Simulation summary

According to PBE+D3(BJ), W2Se3Te (space group Imm2) (-1.2% biaxial strain in the (010) plane) has a cell volume per atom of 20.7 Å³ per atom.
According to GGA-PBEsol, Zr₂CN (space group R3̄m, rhombohedral) (+0.5% biaxial strain in the (0001) plane) has a cell volume per atom of 12.4 Å³ per atom.
In the lab, TiN (Fm-3m) shows a volume of 9.51 Å³/atom (diffraction). According to GGA-PBE, rock-salt TiN (space group Fm3̄m, cubic) has a cell volume per atom of 9.6 Å³ per atom.
Experiment gives Rb2PdC2 (P-3m1) a volume of 26.30 Å³/atom (diffraction). According to GGA-PBEsol, Rb2PdC2 (space group P-3m1) has a cell volume per atom of 25.7 Å³ per atom.
At the r²SCAN level, CuNaH₂O₂ (space group Pccm, orthorhombic) (remark: doubtful: it relaxed to a cell whose proportions differ from the given one's by over 8%) shows a cell volume per atom of 9.0 Å³ per atom.
At the GGA-PBEsol level, CoMgO₂ (space group Pmn2₁, orthorhombic) (+2% biaxial strain in the (010) plane) shows a cell volume per atom of 11.7 Å³ per atom.
In experiments on Ta (Im-3m), the volume is 18.06 Å³/atom (diffraction). At the GGA-PBEsol level, bcc Ta shows a cell volume per atom of 17.6 Å³ per atom.
When TiO2 (I41/amd) at ambient pressure is measured, the volume is 11.37 Å³/atom (298 K, diffraction). At the SevenNet-l3i5+D3(BJ) (machine-learned potential) level, anatase TiO₂ (at 3 GPa) shows a cell volume per atom of 11.3 Å³ per atom.
Experiment gives unstrained ScCl3 (R-3) a volume of 26.11 Å³/atom (293 K, diffraction). According to PBE+D3(BJ), ScCl₃ (space group R3̄, rhombohedral) (+3% biaxial strain in the (0001) plane) has a cell volume per atom of 27.1 Å³ per atom.
According to GGA-PBEsol, Cd₄SrS₅ (space group R3̄m, rhombohedral) (at 6 GPa) has a cell volume per atom of 19.6 Å³ per atom.
According to PET-MAD-S 1.6 (machine-learned potential), GaInY2N4 (space group P4/mmm) has a cell volume per atom of 13.2 Å³ per atom.
At the EAM (force field) level, L11 AgPt shows a cell volume per atom of 15.3 Å³ per atom.